r2SCAN+rVV10 gives Sc₄TaN₅ [No. 12] an average volume per atom of 11 Å³ per atom.
DFT-r2SCAN predicts that a (101̄1) slab of Zn₂Ni₃SbO₈ [No. 166] has a surface energy per unit area of 1.4 J/m2.
r2SCAN+rVV10 gives TiGeTe₄ [No. 36] a formation energy per atom of -0.4 eV/atom.
DFT-r2SCAN predicts that Nd₅Ge₃C [No. 12] (remark: 4f moments left out; the magnetic order is undecided) has a magnetic moment of 0.0 μB/atom.
r2SCAN+D4 gives Ta₃SiTe₆ [No. 62] a ρ of 8.42 g/cm³, an energy above the lowest-energy combination of other phases of -1 meV/atom and a Fermi-level density of states of 0.37 per eV per atom.
the study of a defect (r2SCAN+rVV10, against HSE06's band edges) predicts that interstitial Al in cinnabar (HgS) [P3221] has a defect formation energy for a midgap Fermi level, minimized over the allowed atomic chemical potentials of 1.98 eV and an interstitial formation energy at mid-gap (elemental reference) of -0.50 eV.
DFT-r2SCAN gives Fe4Al3 [P1] a ρ of 5.70 g/cm³, an energy above the lowest-energy combination of other phases of 59 meV/atom, a cohesive energy of 4.38 eV/atom and a Fermi-level density of states of 0.52 per eV per atom.
DFT-HSE06 gives cobalt tantalate [No. 136] a theoretical bandgap of 4.0 eV. As measured, it has a band gap of 3.22 eV (trirutile, powder, UV-Vis diffuse reflectance).
DFT-r2SCAN predicts that BaCu9Sn4 [I4/mcm] has a compression modulus of 100 GPa.
DFT-r2SCAN gives a (001) slab of YCo₃ [No. 63] a work function Φ of 2.8 eV.
HSEsol gives AgZn₂InTe₄ [No. 121] a theoretical direct gap Eg^dir of 1.49 eV, a ρ of 5.92 g/cm³ and an energy above the lowest-energy combination of other phases of 8 meV/atom.
r2SCAN+rVV10 predicts that AgTeSe [No. 13] has a shear modulus of 17 GPa and an elastic modulus (E) of 44 GPa.
DFT-r2SCAN gives a (411) slab of Ca₃Pd₄As₄ [No. 71] a surface energy per unit area of 0.9 J/m2.
DFT-HSE06 predicts that Sc₇Mo₁₂TcO₄₈ [No. 1] has a theoretical direct gap Eg^dir of 1.34 eV.
DFT-r2SCAN predicts that spinel zinc gallate has a formation energy per atom of -2.0 eV/atom.
HSE06, as a correction to r2SCAN+rVV10 predicts that the (0001) surface of 1T-HfS2 [P-3m1] has a HSE06 ionisation potential (IP) of 6.76 eV and an electron affinity (EA) from the HSE06 hybrid functional of 5.00 eV.
r2SCAN (on a learned potential's structures, which DFT didn't relax again where its forces were small, with any size correction from that potential's own relaxations) gives forsterite (magnesium orthosilicate) an Em (Cu_i, lowest-barrier path) of 0.98 eV.
DD-RSH-CAM with spin-orbit coupling gives LuScN₂ [No. 166] a theoretical DD-RSH-CAM minimum direct gap minus fundamental gap of 0.81 eV.
DFT-r2SCAN predicts that TiMoGaC [P-3m1] has a magnetic moment of 0.0 μB/atom.
DFT-HSE06 predicts that β-niobium oxynitride has a theoretical direct gap Eg^dir of 2.89 eV. In the lab, NbON (P21/c) shows an optical gap of 2.1 eV (at an unstated temperature, on a film).
DFT-PBEsol predicts that cubic antiperovskite La₃AlN has a ρ of 5.99 g/cm³, an energy above the lowest-energy combination of other phases of -49 meV/atom and a Fermi-level density of states of 0.52 per eV per atom.
RPBE predicts that a (110) slab of Ni₂Al₃ [No. 139] has a H adsorption energy (RPBE) of -0.22 eV.
r2SCAN, averaged at 300 K, over all directions predicts that ilmenite-type cadmium metagermanate has a ⟨mh*⟩ of 3.17 m_e.
B3LYP gives MgHgO₂ [No. 166] a magnetic moment of 0.0 μB/atom.